Simulation summary

WC run on MnP-type FeP finished: theoretical E_g = 0.00 eV
rVV10 run on SnPtS4 (space group P3m1) finished: theoretical E_g = 0.33 eV
PBE+D3(BJ) run on Al4TeSeS2 (space group P3m1), +1.5% uniaxial strain along [1-100] finished: theoretical E_g = 0.27 eV
HSE06@PBE run on ordered AlP0.5As0.5 (space group P-4m2) finished: theoretical E_g = 1.91 eV
GW (G₀W₀@PBE) run on InGaO3 (space group P63/mmc) finished: theoretical E_g = 2.50 eV; vs experiment: InGaO3 (β-Ga2O3 type, C2/m): band gap 3.3 eV (approximate)
B3LYP run on ordered Sn0.0625Si0.4375Ge0.5 (space group P-4m2) finished: theoretical E_g = 1.47 eV
PBE run on PdCoB2 (space group I-4m2) finished: theoretical E_g = 0.00 eV
HSE06 run on SrCdH4 (space group Cmc21), at 2 GPa finished: theoretical E_g = 2.24 eV
HSE03 run on wurtzite MgSe (space group P63mc) finished: theoretical E_g = 3.44 eV; vs experiment: MgSe (zinc blende, F-43m): band gap 4.05 eV (300 K)
PBEsol run on K2ZnZrO4 (space group F-43m), at 3 GPa finished: theoretical E_g = 1.91 eV
GW (G₀W₀@PBE) run on In3P2As (space group P3m1) finished: theoretical E_g = 0.66 eV
r²SCAN run on Ag3Cu3AlSn (space group Pm), +1.2% biaxial strain in the (001) plane finished: theoretical E_g = 0.00 eV
PBE run on Na2Sb2TeSe3 (space group Pm), -3% biaxial strain in the (001) plane, other dimensions held finished: theoretical E_g = 0.80 eV
HSE06@PBE run on ordered Sn0.5Si0.5O2 (space group P21/c) finished: theoretical E_g = 4.07 eV
HSEsol run on beta-InSe (space group P63/mmc) finished: theoretical E_g = 1.01 eV; vs experiment: band gap 1.34 eV (as the energy of the lowest free exciton, at 17 K, by optical absorption, on a single crystal)
GW (G₀W₀@LDA) run on ordered Hf0.5Zr0.5O2 (space group P-4m2), +1.6% biaxial strain in the (001) plane, other dimensions held finished: theoretical E_g = 5.74 eV
revPBE+D3 run on Mg2SnGeO6 (space group R3), +1% uniaxial strain along [11-20] finished: theoretical E_g = 2.96 eV
RPBE run on Y2ScInN4 (space group R3m) finished: theoretical E_g = 0.91 eV
HSE06@PBE run on Ga2AlN3 (space group Immm), -1% uniaxial strain along [001] finished: theoretical E_g = 2.58 eV; vs experiment: Ga2AlN3 (alloy, P63mc): band gap 4.09 eV (film, photoluminescence peak)
r²SCAN run on NbHf3O8 (space group P2/m), +2% uniaxial strain along [010] finished: theoretical E_g = 0.00 eV
HSE06 run on Tl2Al2SSe3 (space group P3m1), -2.4% uniaxial strain along [1-100], other dimensions held finished: theoretical E_g = 1.29 eV
PBEsol run on Li3SeS2 (space group P4/mmm), at 10 GPa finished: theoretical E_g = 0.00 eV
HSE06 run on SnPbSeTe (space group P21/m), +2.4% biaxial strain in the (100) plane (remark: doubtful: the step to a band edge, which was taken from another method's bands, may not hold here) finished: theoretical E_g = 0.39 eV
HSE06@PBE run on Pb2BiTaO6 (space group Fm-3m) finished: theoretical E_g = 1.26 eV